Calculated properties

With HSE06@PBE, we obtain for wurtzite zinc telluride a theoretical maximum bandgap in the neighbourhood of the Fermi energy of 2.028 eV and a theoretical occupied-unoccupied gap of 2.028 eV. In the lab, ZnTe (P63mc) shows a band gap of 2.3 eV (nanostructure, micro-photoluminescence of single nanowires at room temperature).